Computed values

ordered InP0.2As0.8 [I-4m2], +4.5% biaxial strain in the (001) plane, other dimensions held | GGA-PBE | mean NN distance: 2.735 Å | shortest In–neighbor distance in the first coordination shell: 2.694 Å | longest In bond length in the first coordination shell: 2.754 Å
RhPt2Ni [P3m1], on the lattice of RhCo2Ni | LDA (VWN) | net spin moment: 0.00 μB/atom
ordered SrZr0.5Ti0.5O3 [P4/mbm] | HSE03 (remark: doubtful: it includes the strain energy of another functional's geometry) | total energy with respect to the I4/m-ordered phase: 3.983 meV atom⁻¹
zinc-blende indium nitride | SevenNet-l3i5+D3(BJ) (machine-learned potential) (remark: without LO-TO splitting) | top zone-centre optical mode: 441 1/cm [experiment: InN (F-43m): highest zone-centre phonon 457 cm⁻¹ (film, Raman scattering)]
ZnHg2S3 [I-4m2] | PET-OMat-S+D3(BJ) (machine-learned potential) | Voigt–Reuss–Hill shear modulus: 19.06 GPa | Hill-averaged Young's modulus: 51.80 GPa | single-crystal elastic constant C11: 92.64 GPa | single-crystal elastic constant C12: 34.78 GPa | single-crystal elastic constant C13: 54.56 GPa | single-crystal elastic constant C33: 79.29 GPa
Hg2Al3InSe8 [C2] | HSE06@PBE | calculated smallest valence-to-conduction band gap at the same k-point: 2.141 eV
Sr3CoNiO6 [R-3c] | PBE+U | formation energy: -2.30 eV per atom
ordered Sn1.5Ge0.5C [P3m1], at 8 GPa | GGA-PBEsol | cell volume per atom: 17.8 Å³/atom